DFT results

crystal; space group; case; measured; functional; remark; result
CsNaS; P4/nmm; -; -; HSE06+BSE; -; refractive index at 589 nm with excitons 2.258
CdIr2Sn2; P-3m1; +1% biaxial strain in the (0001) plane; -; PBEsol+SOC; -; density of states within about 0.2 eV of the Fermi level 0.492 states/eV per atom
CTe2; Pa-3; -; -; DFT (LDA); -; computed smallest direct gap 0.936 eV
BiP3; R3; -; -; DFT-PBEsol; -; volume 23 Å³/atom
ordered In0.8Al0.2P0.8As0.2; Imm2; (010) in-plane biaxial strain of +3%; -; PET-OMAD-S (machine-learned potential); -; volume 26 Å³/atom
ferroelectric LiO3Ta; -; -; static permittivity 45 (single crystal); DFT (r2SCAN); -; static permittivity 38
alpha-Ti; P63/mmc; -; volume 17.64 Å³/atom (diffraction); PET-MAD-S 1.6 (machine-learned potential); -; volume 17 Å³/atom
PSeSn; Immm; -; -; optPBE-vdW; doubtful: the gap is so narrow that the bands may be inverted; hole mass (harmonic mean over directions) 0.700 m_e
Ca2GaLi3; Cm; -; -; BEEF-vdW; -; volume 25 Å³/atom
GaScTe3; Cmc21; -; -; HSE06+D3(BJ); -; computed band gap 0.8 eV
MgSe2; I4/mcm; -; -; SOGGA11; -; volume 20 Å³/atom
PdTe2; Pa-3; -; PdTe2 (Cd(OH)2 (C6) type, P-3m1): density 8.3 g/cm³ (single crystal, X-ray density); DFT (r2SCAN); -; "lattice constant a 6.667 Å; density 8.107 g/cm³; mean distance to the nearest neighbour 2.759 Å"